Calculated properties

According to r2SCAN, V5Sb4 [I4/m, tetragonal] has a largest atom-resolved magnetic moment of 1.86 μ_B, a saturation magnetisation μ_0M_s of 0.36 T and an abs((N_↑ − N_↓)/(N_↑ + N_↓)) at E_F of 17 %. At the r2SCAN+U level, BaCu2V2O8 [I-42d] shows a shear elastic modulus of 39 GPa and a Young's modulus (Y) of 98 GPa. According to r2SCAN+rVV10, Sr3B2S6 [C2/c, monoclinic] has a volume of 23 Å³ per atom. Measurements on it find a volume of 23.05 Å³/atom (diffraction). According to r2SCAN, Zr3WN4 [Pm-3m, cubic] has a volume of 12 Å³ per atom. At the r2SCAN level, LiSr2Bi2O6 [P21, monoclinic] shows a volume of 15 Å³ per atom. According to r2SCAN+U, MnB2O4 [P21/c, monoclinic] has a magnetic moment of 0.0 μ_B/atom. At the r2SCAN level, half-Heusler MnNiSb [F-43m] shows a calculated density of 7.65 g/cc, an energy relative to competing phases of -120 meV atom⁻¹, an energy of cohesion of 3.86 eV atom⁻¹ and a total DOS at the Fermi energy of 0.29 per eV per atom. In the lab, it shows a density of 7530 kg/m³ (C1_b half-Heusler). According to r2SCAN, YAlSi [Cmcm, orthorhombic] has an E_form of -0.7 eV atom⁻¹. At the HSE06 level, NiGe(BO3)2 [R-3, rhombohedral] shows a volume of 9 Å³ per atom. At the r2SCAN level, orthorhombic dimanganese boride [Fddd, orthorhombic] shows a volume of 9 Å³ per atom. Experiment gives Mn2B (I4/mcm) a volume of 9.29 Å³/atom (diffraction). At the r2SCAN level, silver thiophosphate [Pmn21, orthorhombic] shows a shear elastic modulus of 11 GPa and a Young's modulus (Y) of 32 GPa. At the r2SCAN+U level, karrooite (magnesium dititanate) shows a shear elastic modulus of 79.6 GPa and a Young's modulus (Y) of 208 GPa. As measured, it has a Young's modulus of 241 GPa (polycrystal).